First-principles data

According to r2SCANh, SrLaBiZrO6 (R3) has a strong-absorption edge at α = 10 × 10⁴ cm⁻¹ of 5.122 eV, a reflectance R at λ = 589 nm of 12.73 %, a 589 nm refractive index of 2.110, an extinction coefficient k at 589 nm of 0.000, a 193 nm refractive index of 2.967 and an extinction coefficient k at 193 nm of 0.916.
At the DFT (LDA) level, C12H4F4Cl2O2 (P-1) (at 1 GPa) shows a volume of 10 Å3/atom.
At the DFT (r2SCAN) level, Nb$_4$TiN$_5$ (C2/m) shows a length of lattice vector a of 10.35 Å, a unit cell dimension b of 3.043 Å, a c-axis lattice parameter of 7.667 Å, a crystal density of 7.719 g/cm³, a mean nearest-neighbour distance of 2.152 Å and a β (conventional cell) of 119.3 degrees.
At the SevenNet-l3i5 (machine-learned potential) level, BiAg$_3$O$_6$ (Cmmm) (remark: without LO-TO splitting) shows a highest phonon wavenumber at q = 0 (without LO–TO splitting) of 475 cm^-1.
At the MACE-MPA-0 (machine-learned potential) level, UNiSb (P63/mmc) shows a bulk modulus of 106 GPa.
According to DFT-PBEsol, Fe$_4$MnV (F-43m) (remark: doubtful) has a lowest zone-center optical phonon frequency (negative if imaginary) of 155.1 cm^-1.
At the r2SCAN+D3(BJ) level, Ga2TeS (R3m) (-1% uniaxial strain along [1-100]) shows a volume of 26 Å3/atom.
At the rVV10 level, C$_4$H$_{12}$Sn (Pnma) (remark: doubtful) shows a hole effective mass (harmonic mean over directions) of 4.887 mₑ.
According to HSE06+D3(BJ), C$_{14}$H$_6$Br$_2$O$_2$ (P-1) has a volume of 12 Å3/atom. Measurements on C14H6Br2O2 (P-1) find a volume of 11.91 Å³/atom (100 K, diffraction).
At the hybrid DFT (HSE06) level, manganese carbonate (P2/c) (120-degree spiral spin configuration) shows a total magnetic moment per atom of 0.0 Bohr magnetons per atom.
According to M06-SX, strontium peroxide (C2/c) (sheared by +1.5% between the [010] and [001] axes) has a theoretical lowest direct bandgap of 5.949 eV.
According to WC, CaZn2Bi2 (P-3m1) has a volume of 27 Å3/atom.
At the DFT (r2SCAN) level, MgNb2S4 (Pnnm) shows a hole effective mass (harmonic mean over directions) of 0.526 mₑ.
According to DFT (r2SCAN), Ca5Ga2N4 (Cmce) has a formation enthalpy of -0.9 eV per atom.
According to hybrid DFT (HSE06), Cd2Pb2SSe2Te (Amm2) (remark: doubtful) has an effective mass of electrons of 0.35 mₑ.
According to DD-r2SCANH, AlBiO$_3$ (Pcca) has a theoretical E$_{gap}$ of 4.3 eV.
According to MACE-MPA-0 (machine-learned potential), PdTa$_3$Si$_3$ (C2/m) has a lowest zone-center optical phonon frequency (negative if imaginary) of 64.93 cm^-1.
At the BEEF-vdW level, GaTlSeTe (P-6m2) shows a formation enthalpy of -0.2 eV per atom.
At the rVV10 level, C$_6$H$_{15}$Cl$_3$CuN$_2$O (Pna2$_1$) (under an applied pressure of 0.5 GPa) shows a volume of 9 Å3/atom. In experiments on C6H15Cl3CuN2O (Pna21) at ambient pressure, the volume is 9.76 Å³/atom (93 K, diffraction).
At the DFT-PBEsol level, Bi$_2$NiLa (P4/nmm) shows a formation enthalpy of -0.6 eV per atom.
According to MACE-MPA-0 (machine-learned potential), Sn$_3$Pb$_3$S$_4$Se$_2$ (P3m1) (-3% [11-20] uniaxial strain) has a strain energy of 3.212 meV per atom and a longitudinal stress in uniaxial tension (+) or compression (−) of -1.242 GPa.
At the r2SCAN+D3(BJ) level, Al$_2$SeS (P2$_1$/m) (using the Ga$_2$SeS cell parameters) shows a hole effective mass (harmonic mean over directions) of 0.563 mₑ, an isotropic shear modulus μ (Hill approximation) of 21.87 GPa and an E$_{VRH}$ of 54.85 GPa.
At the MACE-MPA-0 (machine-learned potential) level, Pb$_2$ZrBaO$_6$ (P4mm) (remark: without LO-TO splitting) shows a highest phonon wavenumber at q = 0 (without LO–TO splitting) of 678 cm^-1.
According to hybrid DFT (HSE06), tantalum (Im-3m) has an electronic density of states near the Fermi level (within about 0.2 eV) of 1.022 states/eV per atom and an average Fermi velocity of 7.443 10⁵ m/s.
At the DFT-PBEsol level, InAg$_2$CuY$_4$ (R-3m) shows a volume of 23 Å3/atom.
According to HSE12s, Pd$_2$SrAsP$_3$ (Imm2) (+0.8% (010) biaxial strain) has a strain energy of 1.607 meV per atom and a mean in-plane normal stress in the tension-positive convention of 1.550 GPa.
At the DFT-PBEsol level, Co3Pd8 (C2/m) shows a volume of 14 Å3/atom.
According to TM, Al$_5$ScB$_2$N$_8$ (P3m1) has an effective mass of electrons of 0.90 mₑ.
At the PET-OMat-S (machine-learned potential) level, In2Al4N3As3 (P3m1) shows a volume of 18 Å3/atom.
According to vdW-DF-cx, Fe$_6$SiN$_2$ (P-31m) (under an applied pressure of 15 GPa) has an electronic density of states near the Fermi level (within about 0.2 eV) of 0.973 states/eV per atom, a spin polarization ratio near the Fermi energy of -35.73 % and a maximum atom-resolved spin moment of 1.245 μ_B.
At the MGGAC level, carbon disulfide (P4$_2$/mnm) (remark: doubtful) shows an effective mass of electrons of 1.28 mₑ.
According to DFT (r2SCAN), alpha-tungsten monoboride has a formation enthalpy of -0.4 eV per atom. Experiment gives it a formation enthalpy of -63 kJ/mol (α, tetragonal Bg α-MoB-type, 298 K).